Computed values

SG4 predicts that MoCu5 in P4/mmm (remark: doubtful) has a near-Fermi-level density of states (DOS, window half-width ≈ 0.4 eV) of 0.476 states/eV per atom.
DFT (PBEsol) predicts that neutral boron in an interstitial position (B_i) in MoPd6Zn in P4/mmm (32-atom cell, from the pure elements) has a ΔEf of 0.3 eV.
hybrid DFT (HSE06) gives the (100) surface of Cs3H2F in I4/mmm (6.5 Å film) a calculated smallest direct gap of 2.633 eV.
vdW-DF gives K4Li3AgSe4 in I-42m an electron effective mass of 0.25 m₀.
hybrid DFT (HSE06) predicts that a neutral ruthenium monovacancy (VRu) in RuPt2 in I4/mmm (27-atom cell, Ru-rich) (remark: doubtful: it includes the strain energy of another functional's geometry) has a ΔEf of 0.8 eV.
r²SCAN+SOC predicts that TbIr2Si2 in P4/nmm has a calculated band gap of 0.0 eV.
DFT (PBEsol) gives a neutral Y vacancy in La2YO3 in P-3m1 (24-atom cell, from the pure elements) a ΔEf of 2.1 eV.
mBEEF gives the MnB4 (010) surface in Pnnm (8.0 Å film) a magnetic moment per atom of 0.2 Bohr magnetons per atom.
hybrid DFT (HSE06) gives neutral argon in an interstitial position (Ar_i) in ZrRh5Si in P4/mmm (28-atom cell, from the pure elements) (remark: doubtful: it includes the strain energy of another functional's geometry) a ΔEf of 7.0 eV.
optB88-vdW predicts that the (100) surface of Fe2ZrSi2 in I4/mmm (5.7 Å film) has an E_vac − EF of 4.5 eV.
AM05 predicts that the Sr2HgGe (110) surface in Fm-3m (8.2 Å film) has an E_vac − EF of 2.3 eV.
DFT (r2SCAN) gives sodium on the calcium site (NaCa) (site 2 of 3) in Ca5AuSi2 in Fmmm (1 in 20) a near-Fermi-level density of states (DOS, window half-width ≈ 0.4 eV) of 0.535 states/eV per atom.
r²SCAN0 predicts that InAl7As7Sb in Cm has a calculated largest energy gap near the Fermi level of 2.769 eV and a calculated HOMO-LUMO energy gap ΔEHL of 2.769 eV.
hybrid DFT (HSE06) predicts that Ni3Au2CuSn6 in P-3m1 has a near-Fermi-level density of states (DOS, window half-width ≈ 0.4 eV) of 0.322 states/eV per atom.
optB88-vdW predicts that the InMnI3 (001) surface in C2/m (10.6 Å film) (remark: not the ground state) has an ionization energy of 5.5 eV.
r²SCAN+rVV10 predicts that the V4NiGa (100) surface in Cmmm (7.8 Å film) has a calculated band gap of 0.0 eV.
PET-OMAD-S (machine-learned potential) gives a neutral silicon monovacancy (VSi) in La2Co2Si in R-3m (35-atom cell, from the pure elements) (remark: doubtful: it relaxed to a cell whose proportions differ from the given one's by over 8%) a ΔEf of 3.6 eV.
WC predicts that Ga2Al2PSb2As in Pmm2 has an average volume per atom of 25 Å3/atom.
DFT (r2SCAN) predicts that the Y6CSe3S2 (010) surface in C2/m (11.6 Å film) has a near-Fermi-level density of states (DOS, window half-width ≈ 0.2 eV) of 0.580 states/eV per atom.
DFT (PBEsol) predicts that CsCl-type FeAl has a maximum local spin moment of 0.708 μB. When it is measured, the ordered moment is 0 μB (for Fe).
DFT (r2SCAN) predicts that the (11-20) surface of LiAuC2 in P-6m2 (13.1 Å film) has an ionization energy of 6.0 eV.
DFT (r2SCAN) gives a neutral oxygen monovacancy (VO) in Zr6AlO in R-3 (32-atom cell) a near-Fermi-level density of states (DOS, window half-width ≈ 0.4 eV) of 0.893 states/eV per atom.
MACE-MPA-0 (machine-learned potential) predicts that Y5HfP6 in C2/m has a bulk modulus K of 99 GPa.
DFT (PBEsol) predicts that PbBiAsO5 in P-1 has a mh* (harmonic average over directions) of 2.438 m₀, a G_VRH of 21.69 GPa, an E_Hill of 52.83 GPa, a highest Γ-point phonon frequency of the simulation cell of 799.1 cm⁻¹, a VRH Poisson's ratio of 0.218 and a polycrystalline longitudinal sound velocity of 2.844 km s⁻¹.